{"formula": "Mg4NiPdAl2 intermetallic", "sg": "No. 187", "case": "1 + 1 superlattice", "xc": "HSE06", "volume [Å³ per atom]": 17.4}
{"formula": "TaCo2 intermetallic", "sg": "No. 65", "observed": "TaCo2 (Fd-3m): volume 12.59 Å³/atom (diffraction)", "xc": "PBEsol", "volume [Å³ per atom]": 12.3}
{"formula": "LaSCl", "sg": "No. 129", "observed": "LaSCl (Pbcm): volume 28.01 Å³/atom (diffraction)", "xc": "PBEsol", "volume [Å³ per atom]": 22.8}
{"formula": "SrZnIn2Pb intermetallic", "sg": "No. 107", "xc": "PET-OMat-S (machine-learned potential)", "volume [Å³ per atom]": 28.7}
{"formula": "SnNb2SiAs2", "sg": "No. 115", "case": "1 + 1 superlattice", "xc": "PBEsol", "volume [Å³ per atom]": 17.6}
{"formula": "AuCu2", "sg": "Cmcm", "xc": "MACE-MPA-0 (machine-learned potential)", "volume [Å³ per atom]": 14.2}
{"formula": "LiLuPdGe (lithium lutetium palladium germanide)", "sg": "No. 216", "xc": "r²SCAN", "volume [Å³ per atom]": 16.4}
{"formula": "Sc3Bi2Te", "sg": "P-3m1", "xc": "PBEsol", "volume [Å³ per atom]": 25.6}
{"formula": "FeMnWMoV4", "sg": "No. 25", "case": "1 + 1 superlattice", "xc": "SevenNet-0 (machine-learned potential)", "volume [Å³ per atom]": 13.2}
{"formula": "Pd3CuIn", "sg": "C2/c", "xc": "r²SCAN", "volume [Å³ per atom]": 15.2}
{"formula": "Mn4Al2InGa", "sg": "P4/mmm", "case": "2 + 2 superlattice", "xc": "PET-OMat-S (machine-learned potential)", "volume [Å³ per atom]": 14.2}
{"formula": "BaPdRuSi2 (barium palladium ruthenium silicide)", "sg": "No. 119", "xc": "rMS-RPBEl", "volume [Å³ per atom]": 21.0}
{"formula": "MgAuB4 (magnesium gold boride)", "sg": "No. 191", "case": "1 + 1 superlattice", "xc": "r²SCAN", "volume [Å³ per atom]": 10.0}
{"formula": "CrRu2ZnGa intermetallic", "sg": "No. 59", "case": "2 + 2 superlattice", "xc": "r²SCAN", "volume [Å³ per atom]": 13.4}
{"formula": "AuSF", "sg": "No. 12", "xc": "rVV10", "volume [Å³ per atom]": 19.1}
{"formula": "PbS2 (lead sulfide)", "sg": "No. 58", "xc": "HSE06", "volume [Å³ per atom]": 28.2}
{"formula": "V2Rh intermetallic", "sg": "No. 12", "xc": "r²SCAN", "volume [Å³ per atom]": 13.4}
{"formula": "Co2Ir2Rh intermetallic", "sg": "No. 85", "case": "2 + 2 superlattice", "xc": "PET-OMat-S (machine-learned potential)", "volume [Å³ per atom]": 13.1}
{"formula": "Ti2Pd3Pt3 intermetallic", "sg": "No. 166", "case": "1 + 1 superlattice", "xc": "PET-OMAD-S (machine-learned potential)", "volume [Å³ per atom]": 14.6}
{"formula": "TaNbAu8Ag2", "sg": "P4/mmm", "case": "1 + 1 superlattice", "xc": "PBEsol", "volume [Å³ per atom]": 16.9}
{"formula": "YLu intermetallic", "sg": "No. 187", "case": "3 + 3 superlattice", "xc": "MACE-MPA-0 (machine-learned potential)", "volume [Å³ per atom]": 30.7}
{"formula": "CrMnAs2 (chromium manganese arsenide)", "sg": "No. 31", "xc": "PBEsol", "volume [Å³ per atom]": 13.8}
{"formula": "Ga4TeSeS2", "sg": "No. 156", "case": "3 + 3 superlattice", "xc": "PET-OMat-S+D3(BJ) (machine-learned potential)", "volume [Å³ per atom]": 24.3}
{"formula": "GeScBiS2Te2", "sg": "No. 44", "case": "3 + 3 superlattice", "xc": "PET-MAD-S 1.6 (machine-learned potential)", "volume [Å³ per atom]": 27.9}
{"formula": "Hf2Fe2Ir2AlGa", "sg": "P-4m2", "case": "2 + 2 superlattice", "xc": "PBEsol", "volume [Å³ per atom]": 14.3}
{"formula": "Cr4CoRh intermetallic", "sg": "No. 216", "case": "1 + 1 superlattice", "xc": "HISS", "volume [Å³ per atom]": 11.3}
{"formula": "AuAgSr4O4F2", "sg": "No. 12", "xc": "r²SCAN", "volume [Å³ per atom]": 19.2}
{"formula": "ZrTiTe2 (zirconium titanium telluride)", "sg": "No. 187", "case": "1 + 1 superlattice", "xc": "LDA", "volume [Å³ per atom]": 21.8}
{"formula": "Al2SeS", "sg": "No. 67", "case": "2 + 2 superlattice", "xc": "HSE06", "volume [Å³ per atom]": 18.6}
{"formula": "NbNa2Cl2Br4", "sg": "No. 12", "xc": "r²SCAN", "volume [Å³ per atom]": 28.8}
{"formula": "Ca3MgN (calcium magnesium nitride)", "sg": "No. 221", "xc": "PBEsol", "volume [Å³ per atom]": 24.3}
{"formula": "HfZrTi2Ge8 (hafnium zirconium titanium germanide)", "sg": "No. 25", "case": "1 + 1 superlattice", "xc": "PBEsol", "volume [Å³ per atom]": 16.6}